Simulation summary

Compound & Symmetry & Case & Theory & Remark & Result & lab value \\
\hline
Pb5S3Se2 & Immm, No. 71 & (010) surface plane, 12.2 Å film & DFT-PBE & - & surface energy 0.13 J/m2 & - \\
rock-salt RbF & Fm-3m, No. 225 & (001) surface plane, 14.4 Å film & DFT-PBE & - & surface energy 0.15 J/m2 & - \\
GaSe & - & nanosheet & DFT-PBEsol & - & electron affinity 4.11 eV & - \\
MgAl2 & I41/amd, No. 141 & under +1.5% of biaxial strain in the (001) plane & DFT-PBEsol & - & density of states within about 0.4 eV of the Fermi level 0.410 states/eV per atom & - \\
CaTiO2Te & P3m1 & (11-20) surface, 5.5 Å film & MACE-MPA-0 (machine-learned potential) & - & surface energy 0.28 J/m2 & - \\
Ga3As2Sb & P3m1, No. 156 & S substituting for Sb, 1 in 4 & DFT-r2SCAN & - & lattice constant a 4.114 Å; lattice constant c 9.996 Å; mean distance from the doped site to its 4 nearest neighbours 2.500 Å; change in volume per atom -1.558 % & - \\
wurtzite AlN & P63mc & Ge substituting for Al, under -0.5% of biaxial strain in the (0001) plane, 1 in 18 & DFT-PBEsol & doubtful & net spin moment of the cell 0.926 μB & - \\
YAg2 & I4/mmm & (100) surface, 7.3 Å film & DFT-PBE & - & work function 3.39 eV & - \\
3R-MoSSe & - & nanosheet, 2 layers & PBE+D3(BJ) & - & cleavage energy 0.61 J/m2 & - \\
ilmenite-type NaBiO3 & - & (11-20) surface plane, 8.4 Å film & DFT-HSE06 & - & electron affinity 5.70 eV & - \\
TiTaCo2Si2 & Pmn21, No. 31 & (100) surface plane, 7.3 Å film & DFT-PBEsol & - & calculated band gap 0.00 eV & - \\
HfTa2Si6 & C222, No. 21 & (001) surface plane, 6.6 Å film & DFT-PBEsol & - & mean distance to the nearest neighbour 2.582 Å; distance between the film's outermost nuclei 4.543 Å; shortest distance between two atoms 2.540 Å & - \\
TiVO4 & Pc, No. 7 & - & DFT-r2SCAN & - & density of states within about 0.4 eV of the Fermi level 0.283 states/eV per atom; spin polarisation near the Fermi level 99.38 %; largest spin moment on one atom 0.787 μB & - \\
SiGe & P-3m1, No. 164 & Sb substituting for Si, 1 in 18 & GFN1-xTB (tight binding) & - & calculated gap between filled and empty levels 0.000 eV & - \\
In2Ga2SbAsBi2 & R3m, No. 160 & - & optB88-vdW & - & density of states within about 0.4 eV of the Fermi level 0.131 states/eV per atom & - \\
Ta2W3 & Fmmm, No. 69 & - & DFT-PBEsol & - & volume 16.3 Å³/atom & - \\
O3-NaRhO2 & R-3m & neutral Rh-on-Na antisite, under -3% of biaxial strain in the (0001) plane, 28-atom cell & DFT-PBEsol & - & calculated widest gap near the Fermi level 0.720 eV; calculated gap between filled and empty levels 0.720 eV & undoped NaRhO2 (R-3m): band gap = 1.8 eV (298 K, UV-vis diffuse reflectance) \\
chalcopyrite MgSiAs2 & I-42d & (110) surface, 12.6 Å film & DFT-r2SCAN & - & ionization energy 5.49 eV & - \\
hR6-CaSi2 & - & (11-20) surface plane, 5.8 Å film & DFT-r2SCAN & doubtful: it includes the strain energy of another functional's geometry & surface energy 0.88 J/m2 & - \\
Mg2GeO4 & Fd-3m, No. 227 & neutral Mg vacancy defect, 28-atom cell & DFT-PBEsol & - & net spin moment of the cell 2 μB; largest spin moment on one atom 0.266 μB & - \\
Li9Bi2Sb & Immm, No. 71 & (001) surface plane, 7.0 Å film & DFT-PBEsol & - & surface energy 0.62 J/m2 & - \\
InGa3SbP3 & R3m & - & GFN1-xTB (tight binding) & - & longitudinal speed of sound in a polycrystal 4.840 km/s; transverse speed of sound in a polycrystal 2.495 km/s; elastic Debye temperature 286.7 K & - \\
LaBiAl2O6 & R32, No. 155 & Ti substituting for Bi, 1 in 4 & MACE-MPA-0 (machine-learned potential) & - & substitution energy -2.21 eV & - \\
In2AlPAs2 & Cm & neutral P vacancy, 30-atom cell, from the pure elements & MACE-MPA-0 (machine-learned potential) & - & formation energy 2.49 eV & - \\
post-perovskite CaIrO3 & - & - & DFT-PBE & - & volume 11.6 Å³/atom & volume = 11.34 Å³/atom (diffraction) \\
Tl4HF3 & - & nanosheet & PET-MAD-S 1.6 (machine-learned potential) & doubtful: the cell and its end members may not have kept one structure & energy of mixing from TlF and TlH as such sheets 8.263 meV/atom & - \\
2H-GaAs & - & (10-10) surface plane, 10.4 Å film & PBE0@PBE & - & calculated smallest direct gap 2.271 eV & bulk GaAs (zincblende, F-43m): band gap = 1.42 eV (298 K) \\
Co2NiSi6 & I4/mmm, No. 139 & Pt substituting for Ni, 1 in 5 & DFT-r2SCAN & - & density of states within about 0.4 eV of the Fermi level 0.219 states/eV per atom & - \\
ε-TiH2 & I4/mmm & - & DFT-PBEsol & - & lattice constant a 3.177 Å; lattice constant c 4.135 Å; density 3.968 g/cm³; mean distance to the nearest neighbour 1.895 Å; shortest distance between two atoms 1.895 Å & a = 4.44 Å (ε, face-centred tetragonal, face-centred tetragonal cell, cathodically formed hydride layer), density = 3.9 g/cm³ (tetragonal) \\
1T-TiSe2 & P-3m1 & - & DFT (LDA) & - & density of states within about 0.4 eV of the Fermi level 0.323 states/eV per atom & - \\
Sc2GaN3 & Cmc21, No. 36 & - & revPBE & - & formation energy -1.31 eV/atom & - \\
In2AlSb2As & P3m1, No. 156 & Cd substituting for In (next to 3 As and 1 Sb), 25% Cd & DFT-PBEsol & - & lattice constant a 4.382 Å; lattice constant c 10.96 Å; mean distance from the doped site to its 4 nearest neighbours 2.689 Å; change in volume per atom -0.804 % & - \\